Formula  Symmetry  System  measured  Functional  Remark  Result
C5FeS5  C2/c, No. 15  external pressure of 4 GPa  -  rVV10  -  lowest optical phonon frequency at Γ (imaginary shown as negative) 26.00 cm-1
Ba3La6CoNi2  P-31m  -  -  DFT (PBEsol)  -  incompressibility 21 GPa
Pt6InAl  P4/mmm  -  -  PET-OMat-S (machine-learned potential)  -  second-order elastic constant C44 82.63 GPa; Poisson's ratio from the Hill-averaged bulk and shear moduli 0.350; polycrystalline P-wave velocity 4.045 km/s; transverse acoustic velocity vT in polycrystalline form 1.941 km/s; θD from the mean sound velocity 258.8 K
BaMg2Cd3  P4/mmm, No. 123  -  -  r2SCAN meta-GGA  -  N(E) within ~0.2 eV of EF 0.436 states/eV per atom
B2 NiMn  Pm-3m, No. 221  uniaxially strained by +1% along [001]  unstrained NiMn (Pm-3m): volume 13.23 Å³/atom (diffraction)  MEAM (force field)  -  average volume per atom 11.6 A^3/atom
BaCaHg2Bi4  Imma, No. 74  -  -  DFT (PBEsol)  -  average volume per atom 29.4 A^3/atom
NiMoF6  R-3, No. 148  -  -  LDA+U  -  largest local magnetic moment (spin contribution) 1.695 μ_B
Cd5Zn2Se7  R3m, No. 160  biaxially strained by +0.5% in the (0001) plane  -  HSE06 hybrid DFT  -  a 4.268 Å; c-axis lattice parameter 73.05 Å; density 5.385 g/cm^3; average nearest-neighbour interatomic distance 2.579 Å; d_min(Se–first shell) 2.463 Å; d_max from Se to its first coordination shell 2.659 Å
NbS  P63/mmc, No. 194  initial structure: wurtzite  -  HSEsol  -  calculated E_gap 0.00 eV
Sb4S3  R-3m, No. 166  -  -  r²SCAN-L  -  calculated E_gap 0.00 eV
Ta2OsIr2NiZn2  P-4m2, No. 115  -  -  MS0  -  formation energy from the elements -0.35 eV per atom
HfSn2  Cmcm  -  -  DFT (PBEsol)  -  average volume per atom 22.1 A^3/atom
TiFe4In  F-43m, No. 216  (111) biaxial strain, ε∥ = +2.4%, ε⊥ = 0  -  DFT (PBEsol)  doubtful  net magnetic moment μ 1.04 μB per atom
Ir3Zn2  R-3m, No. 166  -  -  r2SCAN meta-GGA  -  density 16.80 g/cm^3; average nearest-neighbour interatomic distance 2.650 Å; a 2.749 Å; c-axis lattice parameter 32.06 Å; average distance from the Zn site to its 12 nearest neighbors 2.700 Å
Mn2RuC6P6  P-31m, No. 162  -  -  MACE-MPA-0 (machine-learned potential)  without LO-TO splitting  highest Γ-point phonon frequency 899 cm-1
Cd2ZnO3  P-3m1, No. 164  -  -  DFT (PBEsol)  -  formation energy from the elements -1.15 eV per atom
Ca3Y3As2PS3  Cm, No. 8  -  -  r²SCAN+D3(BJ)  doubtful  average electron effective mass 0.30 m0
BeZnHg3Te5  Pm, No. 6  biaxially strained by -1% in the (001) plane  -  r2SCAN meta-GGA  -  E(ε) − E(0) 1.623 meV per atom; mean in-plane stress σ∥ (positive = tensile) -0.804 GPa
Ba2SrY3Ag3Al3  Imm2, No. 44  -  -  HSE06 hybrid DFT  -  N(E) within ~0.4 eV of EF 0.586 states/eV per atom
SnSbSe  Pnna, No. 52  with the lattice vectors of SnAsSe  -  r²SCAN+rVV10  -  direction-averaged hole mass mh (harmonic mean) 0.477 m0
MoPO5  C2/c, No. 15  -  -  r2SCAN meta-GGA  -  d_max from P to its first coordination shell 1.535 Å
NiCu  Pm-3m, No. 221  -  -  r2SCAN meta-GGA  -  N(E) within ~0.2 eV of EF 1.385 states/eV per atom; mean Fermi speed 2.058 10⁵ m/s; spin polarization near EF -70.12 %; largest local magnetic moment (spin contribution) 0.235 μ_B
Mg2CoCuO6  R3, No. 146  with the lattice vectors of Mg2IrCuO6  -  r2SCAN meta-GGA  -  largest local magnetic moment (spin contribution) 1.363 μ_B
SrAg2Hg6  Immm, No. 71  with the lattice vectors of SrMg2Hg6  -  HSE06 hybrid DFT  -  calculated E_gap 0.00 eV